MoW2S3Se3 (space group Cm), (001) in-plane biaxial strain of +1.6% by PET-OMat-S+D3(BJ) (machine-learned potential) → volume 19.3 Å³/atom
Hf2CN (space group C2/m) by r2SCAN meta-GGA → volume 12.0 Å³/atom
β-Mg3As2 (space group P-3m1) by PET-OMat-S+D3(BJ) (machine-learned potential) → volume 20.5 Å³/atom; vs expt.: Mg3As2 (Pn-3m): volume 22.70 Å³/atom (diffraction)
CsBrF (space group I4/mmm) by DFT-LDA → volume 27.6 Å³/atom